crystal & space group & system & functional & remark & result & experiment \\
\hline
SnSi2Ge2 & Cm & at 0.5 GPa & rev-vdW-DF2 & - & calculated smallest direct gap 0.362 eV & - \\
Ta$_3$In & P4/mmm & +1.6% uniaxial strain along [001] & PBEsol & - & density of states within about 0.2 eV of the Fermi level 0.540 states/eV per atom; mean Fermi velocity 3.778 10⁵ m/s; Drude plasma energy (mean over directions) 3.805 eV; Drude plasma energy (in the basal plane) 4.261 eV; Drude plasma energy (along c) 2.667 eV; resistivity times mean free path, ρλ (mean over directions) 16.95 10⁻¹⁶ Ω m² & - \\
Cd$_3$ZnTe$_3$S & Pmm2 & +2% uniaxial strain along [001] & HSE06 & - & calculated smallest direct gap 1.219 eV; energy relative to the unstrained cell 1.150 meV/atom; uniaxial stress, positive in tension 0.612 GPa & - \\
KYSeTe & R3m & - & HSE06 & - & calculated smallest direct gap 3.099 eV & - \\
CsRbLi2S2 & P4mm & - & r2SCAN+D3(BJ)-ATM & - & hole mass (harmonic mean over directions) 1.164 m_e & - \\
TaNb$_3$CN$_3$ & P4mm & - & r2SCAN & - & density of states within about 0.2 eV of the Fermi level 0.390 states/eV per atom & - \\
Rb$_3$ZnF$_6$ & P$\bar{1}$ & - & r2SCAN & - & bulk modulus 36 GPa & - \\
BeHg$_3$S$_4$ & I$\bar{4}$2m & -1% biaxial strain in the (001) plane & PET-OMAD-S (machine-learned potential) & - & lowest optical phonon at the zone centre (negative if imaginary) 31.89 cm⁻¹ & - \\
HfZrTaCu & I4/mmm & - & PET-OMat-S (machine-learned potential) & doubtful: the cell and its end members may not have kept one structure & energy of mixing from HfZr2Cu and HfTa2Cu in the P4/mmm structure 18.68 meV/atom & - \\
Mg$_4$SiGeO$_8$ & F$\bar{4}$3m & - & PET-MAD-S 1.6 (machine-learned potential) & - & transverse speed of sound in a polycrystal 5.412 km/s; elastic Debye temperature 836.3 K & - \\
InAuNiSn & P3m1 & +0.75% biaxial strain in the (11-20) plane & PET-OMat-S (machine-learned potential) & - & volume 20.3 Å³/atom & - \\
CaLa2TiO6 & R-3 & - & LC-ωPBE & - & volume 13.5 Å³/atom & - \\
Cd$_3$Hg$_3$S$_4$Te$_2$ & P3m1 & - & r2SCAN & - & density 6.377 g/cm³; mean distance to the nearest neighbour 2.603 Å; lattice constant a 4.321 Å; lattice constant c 21.30 Å; mean distance from the Hg site to its 4 nearest neighbours 2.680 Å & - \\
In$_5$Ga$_2$P$_5$As$_2$ & R3m & -0.75% biaxial strain in the (0001) plane & HSE06 & - & lowest optical phonon at the zone centre (negative if imaginary) 31.65 cm⁻¹ & - \\
NbRhPtPd & I-4m2 & - & SevenNet-0 (machine-learned potential) & - & bulk modulus 226 GPa & - \\
Al3Zr & P4/mmm & - & HSE06 & doubtful: it includes the strain energy of another functional's geometry & energy of formation -0.16 eV/atom & Al3Zr (D023 tetragonal (tI16), I4/mmm): formation enthalpy -0.5348 eV/atom (298 K, solution calorimetry in liquid Al) \\